DFT results

PET-OMAD-S (machine-learned potential) gives Nb₂MoGe₂Si₄ (space group Cm) (remark: without LO-TO splitting) a highest zone-center phonon of 347 cm⁻¹.
Measurements on unstrained TiO2 (rutile, P42/mnm) find a highest zone-centre phonon of 826 cm⁻¹ (Raman-active B2g mode). GGA-PBE predicts that rutile titania (biaxial ε_∥ = +2.25%, (001) plane) (remark: without LO-TO splitting) has a highest zone-center phonon of 732 cm⁻¹.
PET-OMat-S (machine-learned potential) predicts that MgCdS₂ (space group R3m) (ε_biax = +2% in the (0001) plane, all other strains zero) (remark: without LO-TO splitting) has a highest zone-center phonon of 306 cm⁻¹.
SevenNet-0 (machine-learned potential) gives AgZr2 (space group I4/mmm) (remark: without LO-TO splitting) a highest zone-center phonon of 192 cm⁻¹.
revPBE predicts that Tl3AsSe3 (space group R3m) (remark: without LO-TO splitting) has a highest zone-center phonon of 226 cm⁻¹.
GGA-PBEsol predicts that a two-dimensional crystal of Bi₂SeTe₂ (remark: without LO-TO splitting) has a highest zone-center phonon of 158 cm⁻¹.
PET-OMat-S (machine-learned potential) gives vanadium mononitride (space group P6₃/mmc) (biaxial ε_∥ = -2%, (0001) plane) (remark: without LO-TO splitting) a highest zone-center phonon of 667 cm⁻¹.
GGA-PBE predicts that PbSb2O6-type CaSb2O6 (space group P-31m) (remark: without LO-TO splitting) has a highest zone-center phonon of 629 cm⁻¹.
GGA-PBEsol gives ZrSiC₂ (space group P3m1) (biaxial ε_∥ = -1.6%, (0001) plane) (remark: without LO-TO splitting) a highest zone-center phonon of 834 cm⁻¹.
GGA-PBEsol predicts that antifluorite rubidium sulphide (remark: without LO-TO splitting) has a highest zone-center phonon of 146 cm⁻¹.
GFN1-xTB (tight binding) gives PbSi₂N₄ (space group I4̄2d) (remark: without LO-TO splitting) a highest zone-center phonon of 826 cm⁻¹.
PET-OMAD-S (machine-learned potential) predicts that GeBiInTe₄ (space group P2) (remark: without LO-TO splitting) has a highest zone-center phonon of 165 cm⁻¹.
MACE-MPA-0 (machine-learned potential) gives BaMnS₃ (space group P6₃/mmc) (remark: without LO-TO splitting) a highest zone-center phonon of 303 cm⁻¹.
r²SCAN predicts that Ge₃C (space group P4̄m2) (remark: without LO-TO splitting) has a highest zone-center phonon of 571 cm⁻¹.
LDA predicts that PbSi₃C₄ (space group P3m1) (remark: without LO-TO splitting) has a highest zone-center phonon of 915 cm⁻¹.
PET-OMat-S (machine-learned potential) predicts that PtPd₂Ni₅Si₈ (space group Pm) (remark: without LO-TO splitting) has a highest zone-center phonon of 427 cm⁻¹.
GGA-PBEsol predicts that GeSi5 (space group Imm2) (remark: without LO-TO splitting) has a highest zone-center phonon of 500 cm⁻¹.
PET-OMat-S (machine-learned potential) gives W₃Mo₂Si₁₀ (space group C2/m) (remark: without LO-TO splitting) a highest zone-center phonon of 429 cm⁻¹.
In experiments on ZnO (P63mc), the highest zone-centre phonon is 552 cm⁻¹ (the silent B1 mode, at 10 K, by inelastic neutron scattering, on a single crystal). rigid-ion Morse (force field) predicts that B3 zinc(II) oxide (-0.8% axial strain in the [111] direction) (remark: without LO-TO splitting) has a highest zone-center phonon of 477 cm⁻¹.
MACE-MPA-0 (machine-learned potential) predicts that LaYRu₆Sn₄ (space group P6/mmm) (remark: without LO-TO splitting) has a highest zone-center phonon of 255 cm⁻¹.
SevenNet-l3i5 (machine-learned potential) gives copper antimony ditelluride (space group R3m) (remark: without LO-TO splitting) a highest zone-center phonon of 184 cm⁻¹.
r²SCAN predicts that a two-dimensional crystal of indium triiodide (remark: without LO-TO splitting) has a highest zone-center phonon of 175 cm⁻¹.
SevenNet-0 (machine-learned potential) gives PbSrZr₂O₆ (space group R3m) (remark: without LO-TO splitting) a highest zone-center phonon of 788 cm⁻¹.
PET-MAD-S 1.6 (machine-learned potential) gives Sc₂PCl₃ (space group P4/mmm) (remark: without LO-TO splitting) a highest zone-center phonon of 280 cm⁻¹.